Simulation summary

In the lab, Y (P63/mmc) shows a volume of 33.01 Å³/atom (diffraction). Calculations on hcp Y (P63/mmc) with r²SCAN0 yield an average volume per atom of 34.0 A^3/atom.
When MnSn2 (I4/mcm) is measured, the ordered moment is 2.33 μB (for Mn). Calculations on manganese distannide (MnSn$_{2}$) (I4/mcm) with optB86b-vdW yield a μ$_{spin}$(Mn) of 2.58 μB.
In experiments on Li2SiO3 (Cmc21), the volume is 9.84 Å³/atom (diffraction). Calculations on dilithium metasilicate (Li$_{2}$SiO$_{3}$) (Cmc2$_{1}$) with PBE yield an average volume per atom of 10.1 A^3/atom.
With r²SCAN+D4, we obtain for SrGe2 (P-3m1) an E$_{form}$ of -0.57 eV per atom.
With r²SCAN+D4, we obtain for h-holmium manganite a B$_{0}$ of 176 GPa.
Calculations on L12 ZrRh$_{3}$ with r²SCAN+rVV10 yield an E$_{form}$ of -0.74 eV per atom.
With r²SCAN+rVV10, we obtain for green phase Y-211 a crystal cohesive energy of 6.31 eV per atom.
In experiments on Cu6Sn5 (C2/c), a = 11.022, b = 7.282, c = 9.827 Å (on the paper's own axes). Calculations on monoclinic Cu$_{6}$Sn$_{5}$ with revPBE yield an a-axis length of 11.210 Å, a lattice parameter b of 7.450 Å, a unit-cell parameter c of 10.032 Å and a β of 98.72 deg.
Calculations on Tl3AsSe3 (R3m) with MS2 yield an E$_{form}$ of -0.28 eV per atom.
With AM05, we obtain for In2 O16 Rb2 Te6 (P$\bar{1}$) a theoretical energy band gap of 3.01 eV.
Calculations on CdI2-type TiCl2 (P-3m1) with rev-vdW-DF2 yield an average volume per atom of 19.2 A^3/atom.
Calculations on Ba3 Gd2 P4 S16 (Pbcn) with BLYP yield a theoretical direct gap E$_{g}$^dir of 1.26 eV.
In experiments on CrF2 (P21/c), the ordered moment is 3.96 μB (distorted rutile, for Cr). Calculations on chromous fluoride (CrF$_{2}$) (P2$_{1}$/c) with rVV10 yield a μ$_{spin}$(Cr) of 2.99 μB.
With G0W0 from r²SCAN, we obtain for B6 Ba2 H4 O13 (P2$_{1}$) (with r2SCAN cell and atomic positions) a theoretical direct gap E$_{g}$^dir of 8.66 eV.
Measurements on BiSeI (Pnma) find a smallest direct gap of 1.39 eV (film, room-temperature photoluminescence peak). Calculations on bismuth selenide iodide (BiSeI) (Pnma) with rev-vdW-DF2 yield a theoretical direct gap E$_{g}$^dir of 1.41 eV.
Experimentally, Cs2 In2 O16 Te6 (P-1) has a volume of 17.95 Å³/atom (298 K, diffraction). Calculations on Cs2 In2 O16 Te6 (P$\bar{1}$) with MS2 yield an average volume per atom of 18.4 A^3/atom.